{"compound": "Ba2SrIrSe6", "space_group": "Fm-3m", "method": "BLYP", "remark": "doubtful: it includes the strain energy of another functional's geometry", "formation energy [eV/atom]": -1.1}
{"compound": "La3Cu2Zn4", "space_group": "C2/m", "method": "DFT-r2SCAN", "lattice constant a [Å]": 10.81, "lattice constant b [Å]": 4.505, "lattice constant c [Å]": 8.690, "density [g/cm³]": 6.786, "mean distance to the nearest neighbour [Å]": 2.785, "β of the conventional cell [°]": 111.4}
{"compound": "wurtzite ZnSe", "space_group": "P6_3mc", "system": "+1.5% [11-20] uniaxial strain", "method": "DFT-PBEsol", "volume [Å³/atom]": 22, "measured": "unstrained ZnSe (P63mc): volume 22.39 Å³/atom (diffraction)"}
{"compound": "Mg3La4Ge", "space_group": "P4/mmm", "system": "+1.5% biaxial strain in the (110) plane, other dimensions held", "method": "DFT-r2SCAN", "mean distance to the nearest neighbour [Å]": 3.322, "shortest distance from Mg to its first shell of neighbours [Å]": 3.435, "longest distance from Mg to its first shell of neighbours [Å]": 4.022}
{"compound": "CaFeAs2O6", "space_group": "R3", "method": "OFR2", "hole mass (harmonic mean over directions) [m_e]": 2.353, "largest spin moment on one atom [μB]": 3.916, "median energy of the optical transitions [eV]": 2.446}
{"compound": "Hf3Cr2C2N3", "space_group": "R3m", "method": "SCAN+rVV10", "remark": "doubtful: it includes the strain energy of another functional's geometry", "formation energy [eV/atom]": -1.2}
{"compound": "GeP4S7", "space_group": "P-3m1", "method": "rev-vdW-DF2", "remark": "doubtful", "hole mass (harmonic mean over directions) [m_e]": 0.366}
{"compound": "CrPd3", "space_group": "I4/mmm", "system": "P = 7.5 GPa", "method": "PET-OMat-S (machine-learned potential)", "volume [Å³/atom]": 14}
{"compound": "Co4PtPdNi2", "space_group": "Cmmm", "system": "P = 10 GPa", "method": "PBEsol+DMFT", "largest lasting moment of a d shell in the paramagnet [μB]": 1.100, "largest instantaneous moment of a d shell [μB]": 1.712, "mass enhancement of the quasiparticles": 2.556}
{"compound": "Ir2Pd2CoNi3Si4", "space_group": "Amm2", "method": "SevenNet-0 (machine-learned potential)", "bulk modulus [GPa]": 234}
{"compound": "HfTi3Al8", "space_group": "Cm", "method": "DFT-PBEsol", "volume [Å³/atom]": 16}
{"compound": "CuIn2Bi", "space_group": "R3m", "method": "SevenNet-0 (machine-learned potential)", "remark": "without LO-TO splitting", "highest zone-center phonon frequency [cm-1]": 128}